When orthorhombic Ca<sub>3</sub>SeTe<sub>2</sub> in Immm, no. 71 is calculated with HSE06, the calculated lowest direct band-gap energy E<sub>dir</sub> is 2.979 eV.
When trigonal Te<sub>4</sub>AsP<sub>3</sub>I<sub>4</sub> in P3m1, no. 156 is calculated with LDA+SOC, the calculated E<sub>gap</sub> is 0.60 eV.
When Hf2ZrS3Se3 in P3m1 is calculated with GLLB-SC, the calculated lowest direct band-gap energy E<sub>dir</sub> is 1.676 eV.
We ran N12 on hexagonal AuLuO<sub>2</sub> in P6<sub>3</sub>/mmc, no. 194 and found that its electron effective mass m* is 0.64 m_e.
We ran TM on Al3InSe4 in Pm-3m (+1.6% uniaxial strain along [110]) and found that its energy relative to the unstrained structure is 0.523 meV atom⁻¹ and its uniaxial stress (+ tensile, − compressive) is 0.413 GPa.
We ran HISS on orthorhombic BrF<sub>5</sub> in Cmc2<sub>1</sub>, no. 36 (under 1.5 GPa) and found that its calculated E<sub>gap</sub> is 5.85 eV.
When monoclinic Mo<sub>5</sub>Sc in C2/m, no. 12 is calculated with SevenNet-0 (machine-learned potential), the mean atomic volume is 17.0 Å³/atom.
We ran HSE06 on rhombohedral Ru<sub>3</sub>NbSi<sub>4</sub> in R3, no. 146 and found that its mean atomic volume is 13.5 Å³/atom.
When cubic PdCaF<sub>6</sub> in Fm-3m, no. 225 is calculated with HSE06, the formation enthalpy is -2.41 eV atom⁻¹.
When Ga2Al4N5P in P3m1 is calculated with PET-OMat-S (machine-learned potential), the incompressibility is 151 GPa.
When orthorhombic WTiV<sub>2</sub>S<sub>8</sub> in Pmm2, no. 25 is calculated with r2SCAN+D3(BJ), the theoretical density is 4.561 g/cm3, the mean distance to the closest neighbouring atom is 2.369 Å, the unit-cell edge length a is 3.200 Å, the unit-cell edge length b is 12.05 Å, the c lattice constant is 5.573 Å and the average W-site bond length (6 nearest neighbors) is 2.399 Å.
We ran r2SCAN+D3(BJ) on solid hydrogen peroxide (HO) in P4<sub>1</sub>2<sub>1</sub>2, no. 92 (biaxially strained by +2.4% in the (110) plane) and found that its calculated lowest direct band-gap energy E<sub>dir</sub> is 5.472 eV.
When rhombohedral ordered GeS<sub>0.2</sub>Te<sub>0.8</sub> in R-3m, no. 166 is calculated with MACE-MPA-0 (machine-learned potential) (remark: without LO-TO splitting), the maximum zone-center phonon frequency (no LO-TO splitting) is 190 1/cm.
We ran PET-MAD-S 1.6 (machine-learned potential) on RuWO5 in Amm2 and found that its Voigt–Reuss–Hill shear modulus is 87.51 GPa, its Young's modulus (Voigt–Reuss–Hill average) is 228.5 GPa, its Poisson's ratio (Hill) is 0.306, its polycrystalline longitudinal elastic wave velocity v<sub>l</sub> is 6.828 km s⁻¹, its isotropic aggregate V<sub>S</sub> is 3.612 km s⁻¹ and its Debye characteristic temperature from elastic data is 512.5 K.
When tetragonal ZrSc<sub>3</sub>As<sub>2</sub> in P-4m2, no. 115 (constrained to the Sc<sub>3</sub>ZrSb<sub>2</sub> lattice) is calculated with MS0, the density of states within about 0.2 eV of the Fermi energy is 0.758 states/eV per atom.
We ran HSE06 on orthorhombic Ge<sub>2</sub>N<sub>2</sub>O in Cmc2<sub>1</sub>, no. 36 and found that its calculated E<sub>gap</sub> is 4.45 eV.
We ran HSE06 on tetragonal InAlZn<sub>4</sub>La<sub>6</sub> in I4/mmm, no. 139 and found that its density of states within about 0.4 eV of the Fermi energy is 0.768 states/eV per atom.
We ran PET-OMat-S (machine-learned potential) on CaYZn2Ge2 in P-3m1 (on the lattice of CaYCu2Ge2) (remark: without LO-TO splitting) and found that its maximum zone-center phonon frequency (no LO-TO splitting) is 252 1/cm.
When rhombohedral BiOsBa<sub>2</sub>O<sub>6</sub> in R-3, no. 148 is calculated with PBEsol (remark: not the ground state), the lowest ω<sub>opt</sub>(Γ) (< 0 if imaginary) is 42.15 1/cm.
When orthorhombic CaBa<sub>3</sub>SbTe<sub>2</sub>Cl in Immm, no. 71 is calculated with PBEsol, the incompressibility is 31 GPa.
We ran rMGGAC on orthorhombic Pt<sub>5</sub>Rh in Cmmm, no. 65 (biaxially strained by -3% in the (010) plane) and found that its density of states within about 0.2 eV of the Fermi energy is 1.662 states/eV per atom.
When GaAl2As2Sb in Imm2 (+1.2% biaxial strain in the (010) plane) is calculated with r²SCAN, the mean atomic volume is 25.3 Å³/atom.
We ran PBEsol on tetragonal InLiO<sub>2</sub> and found that its lowest ω<sub>opt</sub>(Γ) (< 0 if imaginary) is 128.4 1/cm.
Experiment gives OsB2 (Pmmn) a = 4.686, b = 2.873, c = 4.078 Å (orthorhombic OsB2 type, 300 K, Pmmn setting, powder XRD, on the paper's own axes) and a density of 12.828 g/cm³ (X-ray). When orthorhombic OsB2 in Pmmn is calculated with r²SCAN, the unit-cell edge length a is 2.874 Å, the unit-cell edge length b is 4.684 Å, the c lattice constant is 4.077 Å, the theoretical density is 12.82 g/cm3, the mean distance to the closest neighbouring atom is 1.934 Å and the d<sub>min</sub>(Os–first shell) is 2.167 Å.